Computed values

Na1 Sb1 Se1 Te1 in Cc by HSE06+D3 => calculated energy gap 0.40 eV
Ba2LaN2 in P63/mmc by r2SCAN+rVV10 => calculated energy gap 0.00 eV
Ag3 Au5 S4 in P-1 by HSE06 => calculated energy gap 1.96 eV
Co1 Si1 Ti1 in Pnma, non-spin-polarized by r2SCAN => calculated energy gap 0.00 eV
B2 Si1 V1 W4 in I4/mcm by r2SCAN => calculated energy gap 0.00 eV
Hf1 Mg1 S2 in P6₃/mmc by HSE06 => calculated energy gap 0.74 eV
BaMo3Te3 in P63/m by r2SCAN+rVV10 => calculated energy gap 0.00 eV
Mn4 Ni5 Sb4 in P-43m by r2SCAN => calculated energy gap 0.00 eV
Ba2 Ca1 F6 in P-62m by DD-r2SCANH with spin-orbit coupling => calculated energy gap 10.85 eV
KSbS3 in Pc by HSE06 => calculated energy gap 1.94 eV
Hg1 Te1 in I-43d by HSE06 => calculated energy gap 0.00 eV [experimental value: Hg1 Te1 (F-43m): band gap = 0.0 eV (300 K)]
Co1 F3 in C2/c by r2SCANh => calculated energy gap 2.89 eV
Ag2 Br6 Ti1 in P-31m, start: r²SCAN by GW (G0W0@r2SCAN) => calculated energy gap 1.73 eV
chalcopyrite CdSiAs₂ in I-42d by r2SCAN+rVV10 => calculated energy gap 1.15 eV [experimental value: band gap = 1.6 eV]
O3 Sc1 V1 in Cc by r2SCAN => calculated energy gap 0.53 eV
Hf1 Os1 P1 in P-62m by r2SCAN => calculated energy gap 0.00 eV [experimental value: band gap = 0 eV (Fe2P type, a metal, no gap)]
Ba2 Bi1 La1 O6 in R-3 by r2SCAN+rVV10 => calculated energy gap 2.82 eV [experimental value: Ba2 Bi1 La1 O6 (phase not stated): optical gap = 1.77 eV (powder, square-root (indirect-type) extrapolation, diffuse reflectance)]
Na6MgSe4 in P63mc by r2SCAN+rVV10 => calculated energy gap 2.60 eV
Al4 C1 N3 O1 Sc1 in R3m, start: HSE06 by GW (G0W0@HSE06) => calculated energy gap 2.83 eV
Ac2 Cr1 Fe1 O6 in R-3 by r2SCANh => calculated energy gap 2.66 eV
HT-clinoenstatite MgSiO₃ by DD-r2SCANH => calculated energy gap 8.89 eV [experimental value: MgSiO3 (enstatite, Pbca): band gap = 8.8 eV (300 K, normal-incidence specular reflectance)]
Cs1 Cu1 Hg1 S2 in I-4m2 by HSE06 => calculated energy gap 1.64 eV
Cl3 Co1 Rb1 in Pm-3m by r2SCAN+U => calculated energy gap 3.16 eV
Ba5 Nb4 S15 in P6₃/mmc by HSEsol => calculated energy gap 0.51 eV